Computed values

monoclinic ordered CoCuAl0.5Ga0.5As (space group Pm) by PET-OMat-S (machine-learned potential) -> cell volume per atom 14.0 Å^3/atom
W3MoSe12 (space group P4/mmm) by PBE -> lowest optical phonon frequency at Γ (imaginary shown as negative) -87.89 1/cm
As6SSe4Te4, 2D sheet, in the Sb6SSe4Te4 lattice by PBEsol0 (remark: doubtful: a control may not isolate what it is meant to, or may not be quite as described) -> VBM depth below vacuum 6.11 eV
Cu2NiSn (space group F-43m) by PET-OMat-S (machine-learned potential) -> cell volume per atom 13.8 Å^3/atom [lab value: Cu2NiSn (Fm-3m): volume = 13.26 Å³/atom (diffraction)]
rock-salt vanadium monocarbide, pressurized to 3 GPa by LDA -> N(E) within ~0.2 eV of EF 0.533 states/eV per atom, average vF 4.855 10⁵ m/s
TiWVC2 (space group R3m), +1.2% biaxial strain in the (0001) plane by r2SCAN -> N(E) within ~0.2 eV of EF 0.398 states/eV per atom, E_strained − E_unstrained 4.764 meV/atom, average in-plane stress (σxx + σyy)/2 (tensile > 0) 5.777 GPa
CsRbHfF6 (space group P3m1), +1% uniaxial strain along [11-20] by HSE06@PBE -> calculated electronic band gap 9.20 eV
tetragonal O6SrTlV2 (space group P4/mmm) by PBE+U -> formation enthalpy -2.33 eV per atom
orthorhombic indium niobate (space group Cmmm), biaxially strained by +1.2% in the (010) plane by HSE06@PBE -> calculated lowest direct bandgap 3.978 eV
orthorhombic CdCoO2 (space group Pmc2_1), opposite spins on successive (001) layers by PBEsol (remark: doubtful) -> N(E) within ~0.4 eV of EF 0.627 states/eV per atom, energy difference ΔE relative to the calculation started from ferromagnetic (FM) order 9.30 meV per Co atom
CuAu-ordered Ga0.5Al0.5As by HSE06@PBE -> calculated lowest direct bandgap 1.571 eV
CdGeN2 (space group R3m) by MACE-MPA-0 (machine-learned potential) -> Hill-averaged shear modulus GH 38.58 GPa, polycrystalline Young's modulus (Hill) 104.2 GPa, elastic stiffness constant C11 152.2 GPa, elastic stiffness constant C12 65.30 GPa, elastic stiffness constant C13 97.31 GPa, elastic stiffness constant C33 287.4 GPa